## Cs2RbWF6 (Fm-3m)
HSE06 results
calculated E_gap: 2.76 eV

## orthorhombic BaRh (Pnma, no. 62)
r2SCAN results
average QTAIM atomic volume of Ba: 29.7 Å^3
average QTAIM atomic volume of Rh: 30.5 Å^3

## tetragonal Ba2AgS2I2 (I4/mmm, no. 139)
r²SCAN+rVV10 results
L* (CIELAB colour): 42
CIE 1976 a* coordinate: 14
colour coordinate b*: 8
colour coordinate C* (CIELAB): 16

## Rb2K6Hg3O (C2/m)
r2SCAN results
DOS(EF): 0.56 per eV per atom

## monoclinic VPdAu (C2/c, no. 15)
r2SCAN results
abs(CQ) for Pd: 52.2 MHz
position of the highest-frequency peak in the palladium NQR spectrum: 14.3 MHz

## rhombohedral SrCo3(CO3)4 (R3, no. 146)
r²SCAN+U results
formation enthalpy: -1.75 eV atom⁻¹

## tetragonal ScCo2NiB (P4/mmm, no. 123)
r2SCAN results
ρλ along the worst axis: 62.2 ×10⁻¹⁶ Ω m²

## trigonal Ni4Cu3Ga2 (P-3m1, no. 164)
r2SCAN results
average QTAIM atomic volume of Ni: 11.5 Å^3
average QTAIM atomic volume of Cu: 11.0 Å^3
average QTAIM atomic volume of Ga: 11.5 Å^3

## orthorhombic Cu4ZnFeGe2S8 (Amm2, no. 38)
r2SCAN results
largest on-site spin moment (sphere-integrated): 3.20 μB

## tetragonal BaPd4Au8 (I4/mmm, no. 139)
r2SCAN results
bare conduction-electron plasma energy Ep: 4.42 eV
smallest principal Drude plasma energy ħω_p: 3.96 eV
plasmonic FOM (−Re ε/Im ε) at 633 nm: 0.26
fraction of incident sunlight absorbed by an opaque specimen: 41 %
visible light transmission (VLT) through a 10 nm film: 32 %
spectral width of the hyperbolic regime: 0.00 eV

## monoclinic Yb2HgO4 (C2/m, no. 12)
r2SCAN results
modulus of the Yb atomic spin moment with SO coupling: 0.85 μB

## trigonal (NH4)2ReF6 (P-3m1, no. 164)
r²SCAN+rVV10 results
average volume per atom: 8.3 Å3/atom

## SrPb2As2 (R-3m)
r²SCAN+rVV10 results
volume-specific absorption cross-section σ_abs/V of a small sphere in H₂O (400–700 nm): 5.4 μm²/μm³
volume-specific absorption cross-section σ_abs/V of a small sphere in H₂O (700–1350 nm): 1.4 μm²/μm³

## TaCo2Rh (P4/mmm)
r2SCAN results
NN Co–Co separation: 2.62 angstrom
closest Ta–Rh contact distance: 2.62 angstrom

## NiPdPtZn (I-4m2)
r2SCAN results
occupation n_3d per Ni atom: 8.7
centre of gravity of the occupied Ni 3d states with respect to the Fermi energy: -2.08 eV
occupation n_4d per Pd atom: 9.4
centre of gravity of the occupied Pd 4d states with respect to the Fermi energy: -3.24 eV
occupation n_5d per Pt atom: 9.2
centre of gravity of the occupied Pt 5d states with respect to the Fermi energy: -3.39 eV

## Zr2CN (C2/c)
r2SCAN results
volume-specific absorption cross-section σ_abs/V of a small sphere in H₂O (400–700 nm): 24 μm²/μm³
volume-specific absorption cross-section σ_abs/V of a small sphere in H₂O (700–1350 nm): 12 μm²/μm³

## orthorhombic Mg5Ir3 (Cmmm, no. 65)
r2SCAN results
spectral reflectance R(λ) at 450 nm: 58 %
spectral reflectance R(λ) at 550 nm: 62 %
spectral reflectance R(λ) at 633 nm: 67 %
spectral reflectance R(λ) at 650 nm: 67 %

## monoclinic TlMnInCl4 (P21/m, no. 11)
r²SCAN+U+rVV10 results
modulus of the Mn atomic spin moment with SO coupling: 4.28 μB

## tetragonal YPdSn2 (P4/nmm, no. 129)
r2SCAN results
spectral width of the hyperbolic regime: 0.00 eV
mean imaginary part of the interband dielectric function from 800 to 2500 nm: 51

## monoclinic gold monofluoride (P21/m, no. 11)
r²SCAN+rVV10 results
volume-specific absorption cross-section σ_abs/V of a small sphere in H₂O (400–700 nm): 10 μm²/μm³
volume-specific absorption cross-section σ_abs/V of a small sphere in H₂O (700–1350 nm): 2.5 μm²/μm³

## triclinic Tb2Cu(SO4)2(TeO3)2 (P-1, no. 2)
r²SCAN+U results
average volume per atom: 13.4 Å3/atom
measured: volume 13.54 Å³/atom (298 K, diffraction)

## hexagonal TiCo2 (P63/mmc, no. 194)
r2SCAN results
free-carrier plasma frequency: 3.10 eV
root-mean-square Fermi velocity: 2.06 ×10⁵ m/s
ρλ: 12.5 ×10⁻¹⁶ Ω m²
minimum unscreened plasma frequency: 2.93 eV
highest plasma frequency ωp in any direction: 3.42 eV
ρ × λ (best axis): 10.4 ×10⁻¹⁶ Ω m²

## hexagonal Ti4SiPN2 (P-6m2, no. 187)
r2SCAN results
remark: metallic, and in good metals electrons carry most of the heat
bulk-to-shear modulus ratio: 1.63
speed of sound (longitudinal): 8.64 km/s
sound velocity vT (shear mode): 5.02 km/s
average speed of sound: 5.57 km/s
Debye temp.: 720 K
minimum lattice contribution to the thermal conductivity: 2.0 W/mK

## orthorhombic C6H2Cl4InN2S4 (Cmcm, no. 63)
r²SCAN+rVV10 results
occupation n_2p per N atom: 3.5
nitrogen 2p band centre (filled states only, valence band top at zero): -5.45 eV
occupation n_1s per H atom: 0.7
hydrogen 1s band centre (filled states only, valence band top at zero): -7.07 eV
occupation n_3p per S atom: 3.3
sulfur 3p band centre (filled states only, valence band top at zero): -5.07 eV